Calculated properties

Formula, Space group, Case, Theory, Remark, Result, measured
antiperovskite Sc3InN, "Pm-3m, cubic", -, DFT-HSE06, -, volume 17.6 Å³ per atom, volume 17.60 Å³/atom (diffraction)
Na2CaSnSTe3, Cm, +1% biaxial strain in the (100) plane, DFT-r2SCAN, -, lattice constant b 9.652 Å; lattice constant c 8.100 Å; density 3.413 g/cm³; mean distance to the nearest neighbour 2.671 Å; shortest distance from S to its first shell of neighbours 2.438 Å; longest distance from S to its first shell of neighbours 2.749 Å, -
As1 B1 Ga1 N1, "P-6m2, hexagonal", -1% biaxial strain in the (0001) plane, GW (G0W0@r2SCAN), -, calculated band gap 0.39 eV, -
Al2 Sc1 Si1, "Cmcm, orthorhombic", -, PET-MAD-S 1.6 (machine-learned potential), without LO-TO splitting, highest zone-center phonon frequency 368 cm⁻¹, -